Crystal; Symmetry; System; Theory; Result; observed
WNi₂Cu(1 1 0) surface; P4/mmm, tetragonal; thickness t = 7.5 Å; HSE06; density of states within about 0.2 eV of the Fermi level 0.365 states/eV per atom; -
CuHf₂Bi₃; P4̄m2, tetragonal; neutral Bi self-interstitial, simulation box of 24 atoms; r²SCAN; density of states within about 0.4 eV of the Fermi level 0.421 states/eV per atom; -
CoPt₂Si₃; P2₁/m, monoclinic; -; r²SCAN; mean distance from Pt to its 6 nearest neighbours 2.510 Å; -
Mg₃Zr₂; R3̄m, rhombohedral; Cd substituting for Mg (next to 9 Mg and 3 Zr), 8.33% Cd doping; r²SCAN; "lattice constant a 3.223 Å; lattice constant c 38.66 Å; mean distance from the doped site to its 12 nearest neighbours 3.202 Å; change in volume per atom -0.650 %"; -
Mn2AlCoC4; C2; -; HSE06; net moment 0.75 μB/atom; -
LiTaCoGa; F-43m; (110) surface, 6.2 Å film; PBEsol; surface energy 2.28 J/m2; -
In₂GaBP₄; Pm, monoclinic; As substituting for P (site 4 of 4), 1 out of 16; r²SCAN; "lattice constant a 6.689 Å; lattice constant b 3.877 Å; lattice constant c 6.792 Å; mean distance from the doped site to its 4 nearest neighbours 2.497 Å; change in volume per atom 0.736 %"; -
cubic Hf₃N₄; I4̄3d, cubic; Sb substituting for Hf, 1 out of 12; MS0; "computed widest gap near the Fermi level 0.385 eV; computed gap between filled and empty levels 0.000 eV"; undoped Hf3N4 (I-43d): band gap 2.05 eV (soft X-ray absorption and emission spectroscopy)
Sr₅Al₅Sn; P6̄m2, hexagonal; neutral vacancy on the Sr sublattice (16-fold site), 44-atom cell, chemical potentials of the pure elements; MACE-MPA-0 (machine-learned potential); defect formation energy 1.24 eV; -
La₂Ni₂Ga; C2/c, monoclinic; Zn substituting for Ga, 1 out of 6; HSE06; substitution energy 0.73 eV; -
TaW2MoP4; P-6m2; -; r²SCAN; "lattice constant a 3.253 Å; lattice constant c 12.89 Å; density 10.81 g/cm³; mean distance to the nearest neighbour 2.465 Å; shortest distance between two atoms 2.454 Å"; -
Li2CuAs; Cmcm; -; PBEsol; computed band gap 0.00 eV; -
CsAgBr₂; -; slab model of the (100) surface, with a thickness of about 10 Å; HSE06; computed band gap 3.41 eV; -
AcZnAsO(1 0 1) surface; P4/nmm, tetragonal; thickness t = 3.8 Å; r²SCAN; ionization energy 3.81 eV; -
V₈Pt; I4/mmm, tetragonal; -; PET-OMat-S (machine-learned potential); energy of formation -0.20 eV/atom; -
Hf₂TiSnS₈; C2/m, monoclinic; -; HSE06+D3(BJ); computed smallest direct gap 1.408 eV; -